an InGaSnO5(10-2) slab in No. 10 was studied in r2SCAN, where its valence band maximum below the vacuum level equals 7.4 eV.

SrSnGeO5 in No. 15 was studied in r2SCAN, where its heat of formation equals -2.3 eV/atom.

Fe3AlSi2 in No. 123 was studied in r2SCAN, where its theoretical density equals 6.60 g/cm³, its energy relative to competing phases equals 18 meV atom⁻¹, its cohesive energy equals 4.76 eV/atom and its DOS(EF) equals 0.52 per eV per atom.

RuTeSe in No. 198 was studied in an optimally tuned hybrid (PBE-based, with a spin-orbit correction), where its calculated smallest vertical gap minus fundamental gap at the optimally tuned hybrid level equals 0.26 eV.

Within r2SCAN, a Mg3Hg12RuS16(112) slab in No. 217 is found to have a surface energy of 0.3 J m-2.

NaGaTiO4 in No. 59 was studied in r2SCAN+U, where its compression modulus equals 87 GPa.

Within r2SCAN+rVV10, Hg7Cd8RuTe8S8 in No. 1 is found to have a heat of formation of -0.3 eV/atom.

Ba4CaZr5O15 in No. 123 was studied in HSE06, where its calculated VBM–CBM gap equals 4.7 eV.

Within r2SCAN+rVV10, harmonic, SrScPt in No. 129 is found to have a r2SCAN frequency of the lowest optical mode at Γ (negative values denote imaginary frequencies) of 57 cm⁻¹, an ω_max(Γ) (r2SCAN, no LO-TO splitting) of 276 cm⁻¹, an ω_min at cell-doubling q-points (r2SCAN, negative if imaginary) of 23 cm⁻¹, a largest-magnitude imaginary frequency in the r2SCAN phonon spectrum (shown as negative, 0 if none) of 0 cm⁻¹, an upper limit of the r2SCAN phonon spectrum of 286 cm⁻¹ and a phonon DOS centroid (r2SCAN) of 122 cm⁻¹.

a VMo(001) slab in No. 65 was studied in r2SCAN, where its surface energy equals 3.0 J m-2.

Th2S3-type Ti2O3 in No. 62 was studied in r2SCAN+U, where its largest atom-resolved magnetic moment equals 0.52 μ_B and its saturation magnetization equals 0.00 T.

Rh2Ge in Fm-3m was studied in r2SCAN, where its cell volume per atom equals 15 Å3/atom. In the lab, Rh2Ge (Pnma) shows a volume of 13.73 Å³/atom (diffraction).

an epsilon-Ti2N(210) slab in No. 136 was studied in r2SCAN, where its ΔE_ads of undissociated H2O at the r²SCAN level equals -1.34 eV.

Within r2SCAN+rVV10, a BaNd2ZnO5(112) slab in No. 140 (remark: may be polar) is found to have a surface energy of 1.7 J m-2.

Within r2SCAN, Pd7Se2 in No. 14 is found to have a particle elongation (Gibbs–Wulff construction) of 1.01, a Wulff shape flatness of 1.051, a largest {hkl} Wulff area fraction of 19 %, an average surface energy of the equilibrium crystal shape of 0.98 J m-2, a formation energy of a 5 nm nanoparticle of -0.053 eV/atom and a particle sphericity from the Wulff construction of 0.95.

CaNi in No. 166 was studied in r2SCAN, where its elastic shear modulus equals 16 GPa and its Young's modulus of elasticity equals 41 GPa.

A neutral O vacancy in CaHf15O31 in P1 (O-rich) was studied in r2SCAN, where its ΔEf equals 5.7 eV.

Within spin-polarised G0W0@r2SCAN, Sr2CeMnO6 in No. 14 (start: r²SCAN) is found to have an energy separation from the CBM up to the lowest empty d state in one-shot GW on r2SCAN of 0.00 eV.

Within r2SCAN+U, Ca8La8Fe8Sn7AsO48 in No. 1 is found to have a theoretical density of 5.97 g/cm³ and an energy relative to competing phases of 43 meV atom⁻¹.

Within HSE06, Th(SeO3)2 in P21/c is found to have a calculated direct band gap of 5.67 eV.

NaBaCa in No. 129 was studied in r2SCAN+rVV10, where its theoretical density equals 2.29 g/cm³, its energy relative to competing phases equals 29 meV atom⁻¹, its cohesive energy equals 1.84 eV/atom and its DOS(EF) equals 1.35 per eV per atom.

Within r2SCAN, the (110) surface of Ag3Ge5P6 in I-43m is found to have a valence band maximum below the vacuum level of 4.8 eV.

Within r2SCAN+U, MgMnGeO4 in No. 91 is found to have a cell volume per atom of 11 Å3/atom.

Hf2Ti2N3 in No. 166 was studied in r2SCAN, where its elastic shear modulus equals 133 GPa and its Young's modulus of elasticity equals 335 GPa.